According to BLYP, TaBa2O4 [I4/mmm] has a density of electronic states g(E) within roughly 0.2 eV on either side of the Fermi level of 0.393 states/eV per atom.
At the HSE06 level, VRu2Zn [P4/mmm] (at 8 GPa) (remark: without LO-TO splitting) shows a highest phonon wavenumber at q = 0 (without LO–TO splitting) of 311 cm^-1.
At the PBEsol level, Zn2BeCdS4 [P3m1] (+2.25% shear strain between [1-100] and [0001]) shows a strain-induced change in total energy of 0.769 meV per atom and a shear stress τ of 0.571 GPa.
At the PET-OMat-S (machine-learned potential) level, Cr2SiMoC4 [P3m1] (remark: without LO-TO splitting) shows a highest phonon wavenumber at q = 0 (without LO–TO splitting) of 749 cm^-1.
According to PET-OMat-S (machine-learned potential), SnB2TiS6 [R-3] (+1% biaxial strain in the (0001) plane, other dimensions held) has a lowest q = 0 optical phonon frequency ν_opt (minus sign if imaginary) of 26.78 cm^-1.
At the MACE-MPA-0 (machine-learned potential) level, NiRuSrO6 [P312] shows a lowest q = 0 optical phonon frequency ν_opt (minus sign if imaginary) of -105.3 cm^-1.
According to HSE06, 2H-MoTe2 (+1.5% shear strain between [1-100] and [0001]) has a calculated energy band gap of 1.16 eV. When unstrained MoTe2 (P63/mmc) is measured, the band gap is 1.0 eV (single crystal, resistivity versus temperature).
According to GFN1-xTB (tight binding), Ir7Ti [Fm-3m] (remark: without LO-TO splitting) has a highest phonon wavenumber at q = 0 (without LO–TO splitting) of 172 cm^-1.
According to r2SCAN-L, Ti2ZrMg3N6 [C2/m] (remark: doubtful) has a conduction-band effective mass of 0.45 mₑ.
According to HSE06, Cs3Au2Br [Immm] (at 1 GPa) has a calculated energy band gap of 3.05 eV.
According to HSE06, SnInAu [P6_3mc] (remark: doubtful: it includes the strain energy of another functional's geometry) has a formation enthalpy of -0.11 eV per atom.
According to vdW-DF-cx, Li2Rb2SeTe [P4mm] (on the lattice of K2Li2SeTe) has a calculated minimum vertical band gap of 2.583 eV.
According to HSE06, MoGe [Pm-3m] has a density of electronic states g(E) within roughly 0.2 eV on either side of the Fermi level of 0.928 states/eV per atom.
At the r2SCAN level, Ga4AuAg5Ca2 [Immm] shows an avg. distance from Au to its 8 NNs of 2.809 Å.
At the r2SCAN+rVV10 level, ordered Al2Se2.5S0.5 [P1] shows an atomic volume of 24.1 Å³/atom.
According to Stillinger-Weber (force field), wurtzite ZnTe [P63mc] has an atomic volume of 28.4 Å³/atom. In experiments on ZnTe (P63mc), the volume is 27.59 Å³/atom (diffraction).
According to PBEsol, Pd2Si3 [P6_3/mmc] (-1.2% uniaxial strain along [0001]) has an atomic volume of 15.5 Å³/atom.
According to r2SCAN, AuZnSr4 [P4/mmm] has an atomic volume of 38.2 Å³/atom.
At the PBEsol+DMFT level, Cr2Ni3Pt3 [Fmmm] shows a largest paramagnetic-state d-shell local moment at long times of 3.345 Bohr magnetons and a max. instantaneous d moment of 3.635 Bohr magnetons.
According to HSE06, delafossite AlCuO2 [R-3m] (+2% uniaxial strain along [0001], other dimensions held) has a calculated minimum vertical band gap of 4.024 eV.
According to r2SCAN, Ru2VZr [P4/mmm] has a D_calc of 9.323 g/cm³, an avg. NN distance rNN of 2.657 Å, a unit-cell parameter a of 3.084 Å and an average V-site bond length (8 nearest neighbors) of 2.598 Å.
According to PET-OMat-S (machine-learned potential), BiZr4Ti4Sb3 [Amm2] has a formation enthalpy of -0.37 eV per atom.
At the PET-MAD-S 1.6 (machine-learned potential) level, GaPbTlF6 [P3] shows an atomic volume of 15.6 Å³/atom.
According to r2SCAN, AlInGaZr [Pmmm] has a formation enthalpy of -0.37 eV per atom.
At the mBEEF level, chalcopyrite CdSiAs2 [I-42d] (-1% biaxial strain in the (100) plane) shows a strain-induced change in total energy of 1.808 meV per atom and a mean in-plane stress (negative in compression) of -1.067 GPa.
At the HSE06 level, Cd4SSeTe2 [R3m] (-1% biaxial strain in the (0001) plane) (remark: without LO-TO splitting) shows a highest phonon wavenumber at q = 0 (without LO–TO splitting) of 269 cm^-1.
According to SevenNet-l3i5 (machine-learned potential), Ga2NiCuCa [I-4m2] (remark: without LO-TO splitting) has a highest phonon wavenumber at q = 0 (without LO–TO splitting) of 225 cm^-1.
According to optB88-vdW, BaAu [P63/mmc] has a density of electronic states g(E) within roughly 0.4 eV on either side of the Fermi level of 0.600 states/eV per atom and a Γ-point frequency of the computational cell's topmost phonon branch of 116.6 cm^-1.
According to rVV10, HfSn2S3Se3 [R3] has a conduction-band effective mass of 0.50 mₑ.
According to LDA, AlB2-type VB2 [P6/mmm] (remark: without LO-TO splitting) has a highest phonon wavenumber at q = 0 (without LO–TO splitting) of 955 cm^-1.
At the PBEsol level, InTeS [Cmcm] (at 4.5 GPa) (remark: without LO-TO splitting) shows a highest phonon wavenumber at q = 0 (without LO–TO splitting) of 263 cm^-1.
At the r2SCAN level, Al2BP2As [P3m1] (remark: without LO-TO splitting) shows a highest phonon wavenumber at q = 0 (without LO–TO splitting) of 698 cm^-1.